Formula & Space group & Method & Result & lab value \\
\hline
FeNiB & Pnma & r2SCAN meta-GGA & magnetic moment per atom 0.9 Bohr magnetons per atom & - \\
ScSi2 & No. 12 & r2SCAN meta-GGA & mean interband ε″ (800–2500 nm) 41 & - \\
K2SiO3 & No. 14 & r2SCAN shifted to the HSE06 gap & optical absorption edge at 1 μm⁻¹ (direct transitions only) 6.30 eV; calculated optical absorption onset relative to Eg 0.75 eV; optical absorption edge at 10 μm⁻¹ (direct transitions only) 7.40 eV; optical absorption coefficient for vertical transitions at a wavelength of 589 nm 0.00 per μm; ideal solar conversion efficiency of a 0.5 micron thick PV cell without phonon-assisted absorption 0.0 % & - \\
Sr2Zn5Ga3 & P-4m2 & r2SCAN meta-GGA & reflectivity at 450 nm 58 %; reflectivity at 550 nm 58 %; reflectivity at 633 nm 66 %; reflectivity at 650 nm 65 % & - \\
CuNiMnSe4 & Imma & r2SCAN meta-GGA & E_f -0.5 eV per atom & - \\
C18H8F6N2 & No. 14 & r2SCAN+rVV10 & E_f -0.3 eV per atom & - \\
CrGdSO6 & No. 163 & r2SCAN+U & electron density-of-states effective mass 9.0 m_e; 300 K effective density of conduction-band states NC 6.8e+20 cm⁻³; gap to the next-higher conduction band in the same spin channel 0.00 eV; valence-band hole effective mass 17 m_e; m*_DOS,h 15 m_e; valence band effective density of states Nv at room temperature 1.4e+21 cm⁻³ & - \\
La2CuPtO6 & P21/m & r2SCAN meta-GGA & antiferromagnetic ordering temperature 236 K; magnetic transition temperature (MFA) 416 K; Curie-Weiss temperature θCW -214 K & - \\
C2H9N4O4PS & No. 2 & r2SCAN meta-GGA & Eg (r2SCAN, no SOC) 3.69 eV & - \\
Ru5Hf2GeB2 & No. 127 & r2SCAN meta-GGA & volume-normalised absorption cross-section of a small spherical particle in water over 400–700 nm 7.8 μm²/μm³; volume-normalised absorption cross-section of a small spherical particle in water over 700–1350 nm 5.2 μm²/μm³ & - \\
perovskite CuSeO3 & No. 62 & r2SCAN meta-GGA & magnetic moment per atom 0.2 Bohr magnetons per atom & saturation moment per atom = 0.16 μB (powder, SQUID magnetometry in 1 T) \\
PdSeO3 & P21/m & GW (G₀W₀@r2SCAN) & calculated lowest direct bandgap 3.14 eV; Z(VBM) 0.72; renormalisation factor Z at the conduction-band minimum 0.74; calculated electronic band gap Eg with SOC included 2.81 eV; calculated Eg^dir (with SOC) 3.09 eV & PdSeO3 (P21/m): optical gap = 2.71 eV (nanostructure, 2 layers, UV-vis absorption) \\